Calculated properties

AgGaSnSiP4 (I-4); DFT (r2SCAN); calculated Eg^dir 0.89 eV
GdAgTi₂O₆ (Pmn2₁, #31); hybrid DFT (HSE06); calculated Eg^dir 3.06 eV; calculated band-gap energy (incl. SOC) 2.94 eV
CuAuSiTe₃ (P2₁, #4); hybrid DFT (HSE06); calculated Eg^dir 0.88 eV
HfTiO4 (P21/c); hybrid DFT (HSE06); calculated Eg^dir 4.71 eV; calculated band-gap energy (incl. SOC) 4.67 eV; vs experiment: HfTiO4 (orthorhombic, Pbcn): optical gap 3.42 eV (nanostructure, nanocrystalline sputtered film, allowed indirect transition, optical transmission)
ScNb3O6 (R-3c); r2SCANh; calculated Eg^dir 1.91 eV; calculated band-gap energy (incl. SOC) 1.86 eV; density 5.90 g/cc; ΔE vs. competing phases -43 meV atom⁻¹
CaThTa₂O₈ (C2, #5); hybrid DFT (HSE06); calculated Eg^dir 5.97 eV
Ge₃SiO₄Se₄ (P4̄, #81); hybrid DFT (HSE06); calculated Eg^dir 2.91 eV
PbMg₂O₄ (Pbam, #55); hybrid DFT (HSE06); calculated Eg^dir 2.96 eV
Ag8SF6 (R-3); DFT (r2SCAN); calculated Eg^dir 0.51 eV
magnesium niobate (Pbcn, #60); hybrid DFT (HSE06); calculated Eg^dir 5.20 eV; vs experiment: optical gap 4.2 eV (single crystal, 15 K, optical absorption edge)
thallium indium disulfide (R3̄m, #166); hybrid DFT (HSE06); calculated Eg^dir 1.86 eV; vs experiment: TlInS2 (layered, C2/c): smallest direct gap 2.58 eV (10 K, absorption and reflection spectroscopy)
K₂Hf₄Mo₃Si₃O₂₄ (C2, #5); hybrid DFT (HSE06); calculated Eg^dir 4.12 eV
KScBr₄ (P2₁/c, #14); hybrid DFT (HSE06); calculated Eg^dir 4.50 eV; calculated band-gap energy (incl. SOC) 4.47 eV; density 3.16 g/cc; ΔE vs. competing phases 29 meV atom⁻¹
Pb₂YRuO₆ (C2/m, #12); hybrid DFT (HSE06); calculated Eg^dir 1.97 eV
TlTaO₃ (Fd3̄m, #227); hybrid DFT (HSE06); calculated Eg^dir 1.99 eV
Bi₂HfO₄S (P2₁/c, #14); hybrid DFT (HSE06); calculated Eg^dir 2.26 eV
AlGe₂Si₂As (P3m1, #156); HSEsol; calculated Eg^dir 1.14 eV; density 3.90 g/cc; ΔE vs. competing phases 42 meV atom⁻¹
LiAlTi₂V₂O₈ (C222₁, #20); r2SCAN+U; calculated Eg^dir 1.17 eV
Cs₄FeSbO₆ (Amm2, #38); r2SCAN+U; calculated Eg^dir 2.88 eV; calculated band-gap energy (incl. SOC) 2.87 eV
BaYbF4 (I41/amd); hybrid DFT (HSE06); calculated Eg^dir 2.16 eV
CsFeAlH₆ (P3̄m1, #164); hybrid DFT (HSE06); calculated Eg^dir 3.86 eV; calculated band-gap energy (incl. SOC) 3.84 eV
Li₂Sr₅Ca₁₀Si₄S₁₈ (R3̄m, #166); hybrid DFT (HSE06); calculated Eg^dir 1.46 eV; calculated band-gap energy (incl. SOC) 1.44 eV
Ga2PSe (P-3m1); hybrid DFT (HSE06); calculated Eg^dir 1.40 eV
BeW6O12 (R3); hybrid DFT (HSE06); calculated Eg^dir 2.92 eV
FeBeGe (I4mm, #107); hybrid DFT (HSE06); calculated Eg^dir 1.87 eV
ordered Mg₀.₂₅Zn₀.₇₅S (P4̄3m, #215); hybrid DFT (HSE06); calculated Eg^dir 3.57 eV; vs experiment: Mg0.25Zn0.75S (alloy, P63mc): band gap 3.95 eV (film, 300 K, optical transmission)
SrBe(CN2)2 (Ccce); r2SCANh; calculated Eg^dir 5.06 eV; density 3.21 g/cc
RuAsSe (P1̄, #2); hybrid DFT (HSE06); calculated Eg^dir 1.83 eV
Ga3GeSbAs2 (Imm2); hybrid DFT (HSE06); calculated Eg^dir 0.66 eV
trifluoramine oxide (P6₃mc, #186); hybrid DFT (HSE06); calculated Eg^dir 7.65 eV
Cu3AlGeS5 (P1); DFT (r2SCAN); calculated Eg^dir 0.67 eV
TmCuZnS₃ (R3m, #160); hybrid DFT (HSE06) (remark: 4f levels left out); calculated Eg^dir 3.17 eV; calculated band-gap energy (incl. SOC) 2.28 eV